DFT results

KCdAs in P4/nmm | HSE | theoretical direct gap Eg^dir 0.83 eV
MgV2Ga4 in I4/mmm | GGA-PBE | mass density 6.07 g cm⁻³ | E_compound − E_competing phases 33 meV/atom | crystal binding energy relative to isolated atoms 3.42 eV atom⁻¹ | density of states at the Fermi level 0.48 per eV per atom
Rb2LiVF6 in Fm-3m | r²SCAN+U | volume 13.8 A^3/atom
LiMnO2 in I4_1/a | r²SCAN | maximum local magnetic moment 3.21 μ_B | saturation magnetisation μ_0M_s 0.00 T | FM stabilisation energy against the most favourable competing order -45 meV per magnetic atom [experimental value: LiMnO2 (Pmmn): ordered moment = 3.69 μB (for Mn, 11 K, neutron powder diffraction)]
CsKSe in F-43m | r²SCAN+rVV10 | total magnetic moment per atom 0.00 μ_B/atom
NaZn2InSe4 in R-3m | G0W0 from r²SCAN, before the exciton | theoretical G0W0 band gap without excitonic effects 2.27 eV
tetragonal CuCr2O4 in I4_1/amd | r²SCAN+U | mass density 5.40 g cm⁻³ | E_compound − E_competing phases 13 meV/atom [experimental value: density = 5.4 g/cm³ (tetragonal spinel)]
LaSbTeO6 in P6322 | HSE | theoretical direct gap Eg^dir 3.60 eV
TlAgCdSe2 in P2/m | HSE | theoretical direct gap Eg^dir 0.94 eV
Rb2AgSb in Cmcm | r²SCAN+rVV10 | E_f -0.47 eV atom⁻¹
InGaTe2I2 in P3m1 | HSE | theoretical direct gap Eg^dir 1.56 eV
NaYCl4 in I4_1/a | r²SCANh | volume 24.8 A^3/atom
MgCoAl5 in P4/mmm | r²SCAN | mass density 3.25 g cm⁻³ | E_compound − E_competing phases 55 meV/atom | crystal binding energy relative to isolated atoms 3.66 eV atom⁻¹ | density of states at the Fermi level 0.35 per eV per atom
CsTmCdTe3 in Cmcm | GGA-PBE | E_f -1.08 eV atom⁻¹
MnAlI5 in C2/c | r²SCAN+U+rVV10 | theoretical energy band gap 3.05 eV
Ag2PdO2 in Immm | r²SCAN+rVV10 | E_f -0.34 eV atom⁻¹
AgCrSnS4 in Imma | r²SCAN | volume 20.6 A^3/atom
LuNi2Sn2 in P2_1/m | r²SCAN | total magnetic moment per atom 0.00 μ_B/atom
MoCoOs2 in Cmcm | r²SCAN | mass density 16.63 g cm⁻³ | E_compound − E_competing phases 35 meV/atom | crystal binding energy relative to isolated atoms 6.65 eV atom⁻¹ | density of states at the Fermi level 0.48 per eV per atom
Ba2InO3I in P4/nmm | r²SCAN+rVV10 | E_f -2.44 eV atom⁻¹
Co2Mn3F10 in C2/m | r²SCAN+U | E_f -2.71 eV atom⁻¹
GdWO4Cl in C2/m | r²SCAN+rVV10 | mass density 5.91 g cm⁻³ | E_compound − E_competing phases 0 meV/atom | crystal binding energy relative to isolated atoms 6.46 eV atom⁻¹
ScVWO7 in P31c | r²SCAN | theoretical direct gap Eg^dir 3.59 eV
double perovskite Tl2NiMnO6 | r²SCAN+U | total magnetic moment per atom 0.50 μ_B/atom
TaNCl in P2_1/m | r²SCAN+rVV10 | E_f -1.44 eV atom⁻¹
K2Eu2OS2 in I4/mmm | GGA-PBE | theoretical energy band gap 0.00 eV
Ag3AsO4 in P-43n | r²SCAN | volume 14.5 A^3/atom [experimental value: volume = 14.31 Å³/atom (diffraction)]
Sr2TmNbO6 in Imm2 | HSE | mass density 6.25 g cm⁻³ | E_compound − E_competing phases 50 meV/atom
Fe3IrP2 in Pmc21 | r²SCAN | mass density 10.14 g cm⁻³ | E_compound − E_competing phases 129 meV/atom | crystal binding energy relative to isolated atoms 4.95 eV atom⁻¹ | density of states at the Fermi level 0.21 per eV per atom
Ce2Co15Al2 in R-3m | r²SCAN | volume 13.0 A^3/atom
TlLaTe4 in P4/nbm | r²SCAN+rVV10 (remark: the crystal is unstable) | energy released on O2 uptake 7.64 eV per molecule
Rb2Be2O3 in Cmce | r²SCAN+rVV10 | mass density 3.75 g cm⁻³ | E_compound − E_competing phases 4 meV/atom | crystal binding energy relative to isolated atoms 4.89 eV atom⁻¹